{"formula": "Pb2SSe", "sg": "P4/nmm", "xc": "PBEsol", "volume [Å³ per atom]": 27.0}
{"formula": "HfZrO4", "sg": "I4_1/a", "xc": "SevenNet-0 (machine-learned potential)", "volume [Å³ per atom]": 11.5}
{"formula": "Sc3Cu2Ru", "sg": "P-3m1", "xc": "PBE", "volume [Å³ per atom]": 17.1}
{"formula": "TaMoAs4", "sg": "P1", "xc": "r2SCAN", "volume [Å³ per atom]": 17.6}
{"formula": "LiTaO3", "sg": "R-3c", "xc": "PBEsol", "volume [Å³ per atom]": 10.6, "experiment": "LiTaO3 (R3c): volume 10.57 Å³/atom (293 K, diffraction)"}
{"formula": "InB3P2Sb2", "sg": "R3m", "xc": "r2SCAN", "volume [Å³ per atom]": 18.2}
{"formula": "Ti2CoIrSb2", "sg": "P-4m2", "xc": "PET-OMat-S (machine-learned potential)", "volume [Å³ per atom]": 18.4}
{"formula": "TaNbN2", "sg": "Cmc2_1", "xc": "PBEsol", "volume [Å³ per atom]": 10.6}
{"formula": "TiNbInC", "sg": "P-6m2", "xc": "PET-OMat-S (machine-learned potential)", "volume [Å³ per atom]": 15.6}
{"formula": "Hf4ZrS10", "sg": "C2/m", "xc": "SevenNet-0+D3(BJ) (machine-learned potential)", "volume [Å³ per atom]": 21.5}
{"formula": "CoNiTi2O6", "sg": "R3", "xc": "rigid-ion Morse (force field)", "remark": "not the ground state", "volume [Å³ per atom]": 10.5}
{"formula": "MgHgS2", "sg": "R3m", "xc": "PET-OMAD-S (machine-learned potential)", "volume [Å³ per atom]": 23.9}
{"formula": "BiSbS2I2", "sg": "Pmc21", "xc": "PET-OMat-S+D3(BJ) (machine-learned potential)", "volume [Å³ per atom]": 29.4}
{"formula": "ZnCdP4", "sg": "F222", "xc": "PET-OMAD-S (machine-learned potential)", "volume [Å³ per atom]": 19.8}
{"formula": "Sr2F3Cl", "sg": "R3m", "xc": "PET-MAD-S 1.6 (machine-learned potential)", "volume [Å³ per atom]": 20.0}
{"formula": "BaSrTi2Te6", "sg": "P-6m2", "xc": "PBE", "volume [Å³ per atom]": 31.7}